Formula; Space group; System; Method; Remark; Result; expt.
La2TiMnO7; Cmc2_1; -; r²SCAN; -; net spin moment 0.27 μ_B/atom; -
rutile magnesium fluoride; P4_2/mnm; -; r2SCAN+D3(BJ); -; εs 5.1; static permittivity 5.5
Cu2OSe; P-4m2; (001)-plane biaxial strain: +0.8%; PET-OMat-S (machine-learned potential); -; cell volume per atom 15.5 A^3/atom; -
WSSe; P-6m2; (0001)-plane biaxial strain: -1%; PBE+D3(BJ); -; cell volume per atom 18.3 A^3/atom; -
La2MnGa3; P63/mmc; -; GGA-PBE; -; cell volume per atom 21.6 A^3/atom; -
Hf2Sn2S7Se; Cm; -; mBJ; -; calculated direct band gap 1.010 eV; -
InGaSe2; -; sheet; r²SCAN; doubtful; E_vac − E_CBM 4.31 eV; -
ScAlN2; P4/mmm; +1.6% biaxial strain in the (110) plane, other dimensions held; HSE03; -; calculated bandgap energy 1.65 eV; -
cubic strontium stannate; -; -; GGA-PBE; -; cell volume per atom 13.9 A^3/atom; SrSnO3 (Pnma): volume 13.13 Å³/atom (diffraction)
RhCu; P-6m2; -; PET-OMat-S (machine-learned potential); -; energy difference ΔE with respect to the Pmma phase -24.45 meV per atom; -
In5P3As2; Cm; +2.4% uniaxial strain along [010], other dimensions held; PET-OMAD-S (machine-learned potential); -; "E(ε) − E(0) 4.886 meV per atom; applied uniaxial stress (σ > 0 for tension) 2.380 GPa"; -
18R-zinc sulphide; -; -; mBJ; -; effective mass of electrons 0.27 mₑ; ZnS (phase not stated): electron mass 0.28 m_e (at Γ)
Tl2MgZnH6; Fm-3m; (110)-plane biaxial strain: +1.6%; PET-MAD-S 1.6 (machine-learned potential); -; cell volume per atom 12.6 A^3/atom; -
LaPt2Si; R-3m; -1% uniaxial strain along [11-20]; PET-MAD-S 1.6 (machine-learned potential); -; cell volume per atom 20.0 A^3/atom; -
Ni2SiGe; Pmc2_1; -; SevenNet-0 (machine-learned potential); -; "arithmetic mean of the Voigt and Reuss shear moduli 35.44 GPa; aggregate Young's modulus Y (VRH) 98.48 GPa"; -
zirconium(IV) sulfide (ZrS2); -; nanosheet, ε_biax = +3% in plane; GGA-PBEsol; -; VBM depth below vacuum 6.79 eV; -
VZn3; Pm-3m; (001)-plane biaxial strain: -4.5%; DFT-LDA; -; "DOS near EF (about ±0.2 eV) 0.447 states/eV per atom; average Fermi velocity 3.823 10⁵ m/s; E(ε) − E(0) 45.33 meV per atom; mean biaxial stress (tension positive) -13.72 GPa"; -
Cd2SSe; R3m; (0001)-plane biaxial strain: +1%; GGA-PBE; -; cell volume per atom 28.2 A^3/atom; -
MoReS4; Pmma; -; PBE+D3(BJ); -; distance from sulfur to the furthest atom in its first coordination sphere 2.440 angstrom; -
PtNi2Si6; P-3m1; -; revPBE; -; DOS near EF (about ±0.2 eV) 0.310 states/eV per atom; -
ScCu2InO4; C2/m; -; GGA-PBEsol; -; bulk modulus B0 140 GPa; -
HfCoIrSi2; Cmme; -; SCAN; -; net spin moment 0.09 μ_B/atom; -
Al3P2As; P3m1; under uniaxial strain of -0.5% in the [0001] direction; GFN1-xTB (tight binding); -; cell volume per atom 21.4 A^3/atom; -
ZnSnPAs; P3m1; -; MACE-MPA-0 (machine-learned potential); without LO-TO splitting; top zone-centre optical mode 316 cm^-1; -
2H-barium manganite; P6_3/mmc; -; SevenNet-0 (machine-learned potential); not the ground state; cell volume per atom 14.4 A^3/atom; volume 13.54 Å³/atom (diffraction)
TbMn6Sn6; P6/mmm; -; GGA-PBE; -; formation enthalpy -0.12 eV per atom; -
Pb4SSeTe2; R3m; (0001)-plane biaxial strain: +1%; mBJ; doubtful; harmonic mean of the directional hole effective masses 0.131 mₑ; -
AuScF4; R-3m; -; SevenNet-l3i5 (machine-learned potential); -; cell volume per atom 13.9 A^3/atom; -
cubic SrZrO3; Pm-3m; -; BLYP; -; calculated bandgap energy 3.31 eV; -
HfTi7Si7Ge; Pm; P = 1.5 GPa; r²SCAN; -; "lattice constant a 6.563 angstrom; b-axis length 3.652 angstrom; c 10.05 angstrom; density 5.396 g/cm³; mean nearest-neighbor separation 2.491 angstrom; shortest Hf–neighbor distance in the first coordination shell 2.629 angstrom"; -
Pb3CdTaP4; P-43m; P = 8 GPa; GGA-PBE; -; cell volume per atom 25.8 A^3/atom; -
Ga7AlP3As5; Cm; -; GGA-PBE; doubtful: it includes the strain energy of another functional's geometry; formation enthalpy -0.38 eV per atom; -